Crystal, Space group, Functional, Computed band gap with spin-orbit coupling [eV], measured
SnGeSe3, P-31m, HSE06, 0.00, -
rhombohedral CrSn4Se8 (chromium tin selenide), R-3m, r²SCAN+rVV10, 0.00, -
triclinic Ta-W-Mn compound Ta3WMn8, P1, r²SCAN, 0.00, -
monoclinic Y-Au-Al compound YAu3Al, P21/m, r²SCAN, 0.00, -
tetragonal V-Cr-Pt compound VCr3Pt12, P4/mmm, r²SCAN, 0.00, -
YPt2Cu3, P6/mmm, r²SCAN, 0.00, -
monoclinic ordered W0.5Mo0.5, Cm, r²SCAN, 0.00, -
Ba2Pt2Ag, Immm, r²SCAN, 0.00, -
cubic Mg4Rh7Sb6 (magnesium rhodium antimonide), Im-3m, r²SCAN, 0.00, -
tetragonal Ta-Rh-Pd-Pt compound TaRhPdPt, I-4m2, r²SCAN, 0.00, -
cubic Mg-Ru-Pt-Al compound MgRuPtAl, F-43m, r²SCAN, 0.00, -
hexagonal Sc-W compound ScW2, P63/mmc, r²SCAN, 0.00, -
trigonal HgMnSbI6, P312, r²SCAN+U+rVV10, 0.00, -
hexagonal ZrIrGe (zirconium iridium germanide), P-62m, r²SCAN, 0.00, "ZrIrGe (Pnma): band gap = 0 eV (a metal, no gap)"
monoclinic Sr2HgBiAs (strontium mercury bismuth arsenide), P21/m, HSE06, 0.00, -
orthorhombic Y2CoIrSi4 (yttrium cobalt iridium silicide), Amm2, r²SCAN, 0.00, -
rhombohedral Pa-Sc-Tc compound PaSc3Tc3, R3m, r²SCAN, 0.00, -
monoclinic NaYPu2S4 (sodium yttrium plutonium sulfide), P2/m, r²SCAN, 0.00, -
Sc6GeAs2Te3, C2/m, r²SCAN, 0.00, -
orthorhombic Ba2Rh5Sb4 (barium rhodium antimonide), Fmmm, r²SCAN, 0.00, -
monoclinic Ca4IrGe (calcium iridium germanide), C2/c, r²SCAN, 0.00, -
tetragonal Ta-Zn compound TaZn, P4/mmm, r²SCAN, 0.00, -
tetragonal Ta4Fe4Si7 (tantalum iron silicide), I4/mmm, r²SCAN, 0.00, -
rhombohedral Mg2Pd4CuSb (magnesium palladium copper antimonide), R-3m, r²SCAN, 0.00, -
orthorhombic Ba3TaP4 (barium tantalum phosphide), Pnma, HSE06, 0.00, -
monoclinic Sr2HfNbO6 (strontium hafnium niobium oxide), C2/m, r²SCAN, 0.00, -
HfTiSi2, Pmc21, HSE06, 0.00, -
monoclinic Ti4V2Sn3C3 (titanium vanadium tin carbide), C2/c, r²SCAN, 0.00, -
cubic PtSi2 (platinum silicide), Fm-3m, r²SCAN, 0.00, -
Mg6InSn2, Immm, r²SCAN, 0.00, -
trigonal Fr3KHg2F9 (francium potassium mercury fluoride), P-3m1, r²SCAN, 0.00, -
orthorhombic barium tritelluride, Pmma, r²SCAN+rVV10, 0.00, -